First-principles data

alpha-copper(II) orthoarsenate [P2_1/c, No. 14] | r2SCAN+U | largest atomic magnetic moment: 0.74 μ_B | net magnetization: 0.00 T | ferromagnetic stabilization energy relative to the lowest competing magnetic order: -10 meV per magnetic atom
Nb7Fe6B8 [P6/m, No. 175] | r²SCAN | largest atomic magnetic moment: 1.83 μ_B | net magnetization: 0.00 T | unsigned degree of spin polarisation at E_F: 0.00 % | ferromagnetic stabilization energy relative to the lowest competing magnetic order: -88 meV per magnetic atom
FrFe2Cl7 [P2/c, No. 13] | r2SCAN+U | calculated E_g: 2.16 eV
Ag3InGeO5 [P4/nmm, No. 129] | r²SCAN | enthalpy of formation: -0.89 eV atom⁻¹
CoNi2Cu [P4/mmm, No. 123] | r²SCAN | bulk modulus: 199 GPa
Rb2K2ZrPo4 [Pnma, No. 62] | r2SCAN+rVV10 | magnetic moment per atom: 0.00 μB per atom
hexagonal Mn5Ge3 [P63/mcm] | GGA-PBEsol | volume per atom: 13.0 Å^3/atom
Cs2HgS2 [Cmmm] | r2SCAN+rVV10 | magnetic moment per atom: 0.00 μB per atom
Pd3Sb2S6 [P-3m1] | vdW-DF3-opt2 | enthalpy of formation: -0.35 eV atom⁻¹
Cu3WO6 [R-3, No. 148] | r2SCAN+U | bulk modulus: 174 GPa
nickel(IV) fluoride [C2/m, No. 12] | r2SCAN+U+rVV10 (remark: the magnetic order is undecided) | magnetic moment per atom: 0.20 μB per atom
TiW2O6 [P3m1, No. 156] | r2SCAN+U | ρ_calc: 8.59 g/cm3 | E_hull (compound itself excluded from the hull): 149 meV atom⁻¹
MnPt2AsF3 [P-1, No. 2] | r2SCAN+rVV10 | volume per atom: 16.0 Å^3/atom
BiMnO2F [Cm, No. 8] | r2SCAN+rVV10 | ρ_calc: 7.06 g/cm3 | atomization energy per atom: 4.45 eV atom⁻¹
K3Ni2SbO6 [C2/m] | r2SCAN+rVV10 | volume per atom: 12.6 Å^3/atom
BaSrYNbO6 [F-43m, No. 216] | HSE | calculated smallest valence-to-conduction band separation at the same k-point: 4.51 eV | calculated fundamental gap including spin–orbit effects: 4.48 eV
MnRh3Sb4 [P2/m, No. 10] | r2SCAN+rVV10 | enthalpy of formation: -0.45 eV atom⁻¹
BaCu3NbO5 [Pc] | r²SCAN | calculated smallest valence-to-conduction band separation at the same k-point: 0.97 eV
dimanganese nitride [P4_2/mnm, No. 136] | r²SCAN | enthalpy of formation: -0.49 eV atom⁻¹
ScTiMn3Ge [P6_3mc, No. 186], j: 0.88, double counting: fixed, bands: pbesol, kelvin: 600 | PBEsol+DMFT at 600 K with J = 0.88 eV and a fixed double counting, paramagnetic | band gap of the paramagnetic state from DMFT: 0.0 eV | effective mass enhancement from dynamical mean-field theory: 1.86 | coefficient of the T-linear electronic heat capacity per formula unit in DMFT: 21.9 mJ/(mol K²) | largest long-lived local moment of the paramagnet along a single axis from dynamical mean-field theory: 0.83 μ_B | maximum DMFT instantaneous local moment √⟨m_z²⟩: 2.25 μ_B
Hf2TeSe [P-6m2], (10-11) surface | r²SCAN | E_surf: 1.31 J m-2
Fe5SiB2 [I4/mcm, No. 140], (1 0 2)-oriented surface | r²SCAN | E_surf: 2.35 J m-2
Fe2HfSe4 [P-1] | r2SCAN+rVV10 | volume per atom: 23.3 Å^3/atom
Rb2HgO2 [I4/mmm, No. 139] | r²SCAN | volume per atom: 24.4 Å^3/atom; vs measured: volume = 24.20 Å³/atom (diffraction)